Calculated properties

GGA-PBEsol run on Pt2Pd5 (space group C2/m) finished: cell volume per atom = 14.7 Å^3/atom
r²SCAN run on IrO2 (space group P42/mnm), Se substituting for Ir, 12.5% Se finished: lattice parameter along the a axis = 4.509 Å, unit-cell parameter c = 3.162 Å, mean dopant–neighbour distance over the 6 closest atoms = 2.012 Å, per-atom volume change ΔV/V0 = 0.970 %
r²SCAN run on TiRuSi (space group Pnma), (010) surface, 7.9 Å film finished: average nearest-neighbor distance ⟨dNN⟩ = 2.448 Å, z_max − z_min of the slab's atomic positions = 6.303 Å, shortest interatomic distance = 2.363 Å
r²SCAN run on Ga₂CoHf₆ (space group P6̄2m, no. 189) finished: lattice parameter along the a axis = 7.723 Å, unit-cell parameter c = 3.324 Å
GGA-PBEsol run on Sc₆Se₅S (space group C2/m, no. 12) finished: compression modulus = 89 GPa
HSE run on Cu₄TiHf₂Si₄ (space group C2/m, no. 12), Ti_Cu×, pure-element reservoirs, 33-atom supercell (remark: doubtful: it includes the strain energy of another functional's geometry) finished: ΔEf = 0.68 eV
TASK run on Ta₂NiO₆ (space group P4₂/mnm, no. 136) finished: maximum site-projected spin moment = 1.711 Bohr magnetons [experimental value: ordered moment = 1.93 μB (for Ni, at 2 K, by neutron diffraction, on a powder)]
rev-vdW-DF2 run on BiSb₃S₈ (space group Cm, no. 8) finished: cell volume per atom = 23.5 Å^3/atom
r²SCAN run on Al₃Ti (space group C2/m, no. 12), Zr_Ti, 1 of 9 replaced finished: substitutional energy = 0.27 eV
optPBE-vdW run on Zn₂MgN₂ (space group P3̄m1, no. 164), (101̄1) surface, 10.2 Å thick layer finished: ionization potential (IP) = 3.95 eV
PET-OMAD-S (machine-learned potential) run on Al₇Ag₂La₃ (space group R3̄m, no. 166), V_Al× (6-fold site), pure-element reservoirs, 48-atom supercell finished: ΔEf = 1.18 eV
revTPSS run on TaW7 (space group Pm-3) (remark: doubtful: it includes the strain energy of another functional's geometry) finished: ΔEf = 0.12 eV atom⁻¹
HSE run on Pd₈MgCa₃ (space group Cm, no. 8), V_Pd× (site 4 of 4), pure-element reservoirs, 36-atom supercell (remark: doubtful: it includes the strain energy of another functional's geometry) finished: ΔEf = 1.64 eV
WC run on In7GaAs8 (space group I-4m2), Zn substituting for In (site 3 of 3), 1 in 14 (remark: doubtful: it includes the strain energy of another functional's geometry) finished: substitutional energy = 0.57 eV
GGA-PBEsol run on InScS₂ (space group R3̄m, no. 166) finished: compression modulus = 54 GPa
HSE run on MnInI₃ (space group C2/m, no. 12), (110) surface, 8.5 Å thick layer (remark: not the ground state) finished: ionization potential (IP) = 6.34 eV
HSE run on WP₂ (space group Cmc2₁, no. 36), Fe_W, 1 of 12 replaced finished: N(E) within ~0.4 eV of EF = 0.135 states/eV per atom, electron spin polarization in an energy window around EF = 2.07 %, net spin magnetic moment per cell = 2.106 Bohr magnetons, maximum site-projected spin moment = 2.754 Bohr magnetons
HSE run on BaSr2Hf3O9 (space group P4/mmm), neutral Hf vacancy (site 2 of 2), 30-atom cell, from the pure elements (remark: doubtful: it includes the strain energy of another functional's geometry) finished: ΔEf = 19.77 eV
GGA-PBEsol run on BiBa₄P (space group P4/mmm, no. 123), V_Ba×, pure-element reservoirs, 24-atom supercell finished: ΔEf = 0.81 eV
LDA run on Pb₂IrNaO₆ (space group R3, no. 146), V_Na×, pure-element reservoirs, 40-atom supercell (remark: doubtful: it includes the strain energy of another functional's geometry) finished: ΔEf = 3.83 eV
HSE03 run on SnPd₄BaP₂ (space group P4/mmm, no. 123), V_Pd×, periodic cell with 32 atoms finished: N(E) within ~0.4 eV of EF = 0.464 states/eV per atom
WC run on OsK₂RbO₄ (space group I4̄m2, no. 119), (100) surface, 15.8 Å thick layer finished: net spin moment = 0.12 μB per atom
LDA run on BiLa₂O₂ (space group I4/mmm, no. 139), Ce_La, doped with 25% cerium (remark: doubtful: the average over energy may be far from the value at the Fermi level itself, and can even change the other way) finished: N(E) within ~0.4 eV of EF = 1.430 states/eV per atom
GGA-PBEsol run on Ga₄InAs₂Sb₃ (space group F222, no. 22), Ge_Ga (site 2 of 2), 1 of 12 replaced finished: substitutional energy = 0.93 eV
r2SCANh run on CoCNO₂H₅Cl₂ (space group C2/c, no. 15), V_O×, periodic cell with 48 atoms finished: net spin magnetic moment per cell = 10 Bohr magnetons, maximum site-projected spin moment = 2.707 Bohr magnetons
GGA-PBEsol run on Ru2Co3 (space group C2/m), (100) surface, 10.9 Å film (remark: doubtful) finished: net spin moment = 0.45 μB per atom
HSE run on Ga2Al3O8 (space group C2/m) finished: calculated E_gap = 0.00 eV
PET-MAD-S 1.6 (machine-learned potential) run on Al₂CoLaMg (space group P4/mmm, no. 123), Al_La×, pure-element reservoirs, 30-atom supercell finished: ΔEf = 1.97 eV
BEEF-vdW run on Sn₃Ge₂Si₃ (space group Pmm2, no. 25), Ge_Sn× (site 2 of 3), pure-element reservoirs, 32-atom supercell finished: ΔEf = -0.16 eV
HSE run on Zn₂Hg₂S₂TeSe (space group Cm, no. 8) finished: cell volume per atom = 25.8 Å^3/atom
PET-MAD-S 1.6 (machine-learned potential) run on W₂Ca₂N₅ (space group C2/m, no. 12), (001) surface, 11.4 Å thick layer finished: E_surf = 0.71 J m⁻²
HSE run on AgInTe2 (space group I-42d) finished: calculated largest energy gap near the Fermi level = 1.052 eV, calculated HOMO-LUMO energy gap ΔEHL = 1.052 eV [experimental value: band gap = 1.04 eV]